rev-vdW-DF2 predicts that NbWSi4 (C2/m) (remark: doubtful: it includes the strain energy of another functional's geometry) has a formation energy of -0.35 eV per atom. DFT-PBE predicts that Pt$_{3}$Ge$_{2}$ (Cmcm) has a formation energy of -0.42 eV per atom. DFT-PBEsol predicts that TiMoC (P3m1) has a formation energy of -0.51 eV per atom. PET-OMat-S (machine-learned potential) gives Al$_{2}$InB$_{3}$Sb$_{6}$ (Cm) a formation energy of 0.35 eV per atom. vdW-DF-cx predicts that B2 TiRu (Pm-3m) (remark: doubtful: it includes the strain energy of another functional's geometry) has a formation energy of -0.76 eV per atom. Experiment gives it a formation enthalpy of -0.798 eV per atom (by calorimetry). DFT-PBE gives 2-MnP$_{4}$ a formation energy of -0.40 eV per atom. DFT-PBEsol predicts that YTaO4 (P2/c) (remark: doubtful: it includes the strain energy of another functional's geometry) has a formation energy of -3.45 eV per atom. In experiments on it, the formation enthalpy is -2067 kJ/mol (M' monoclinic, powder, 298 K, oxide melt solution calorimetry with literature oxide enthalpies). rSCAN gives InGaSSe (R3m) (remark: doubtful: it includes the strain energy of another functional's geometry) a formation energy of -0.70 eV per atom.